Calculated properties

rhombohedral Al2Ni7La3 (R-3m) by r2SCAN → volume per atom 16.0 Å3/atom
cubic RhMgBa2O6 (Fm-3m) by r2SCAN → volume per atom 13.1 Å3/atom
Cs3SbCl2F6 (C2/m) by r2SCAN → volume per atom 29.7 Å3/atom
V6P2N (C2/m) by r2SCAN → volume per atom 11.8 Å3/atom
triclinic C16H20CaO12P2 (P-1) by r²SCAN+rVV10 → volume per atom 9.5 Å3/atom
rhombohedral NpPbLi2O6 (R3) by r2SCAN → volume per atom 12.0 Å3/atom
cubic MoTlCs2F6 (Fm-3m) by r²SCAN+U → volume per atom 20.9 Å3/atom; vs experimental value: volume = 20.72 Å³/atom (diffraction)
BaAcNpN4 (I4mm) by r2SCAN → volume per atom 17.6 Å3/atom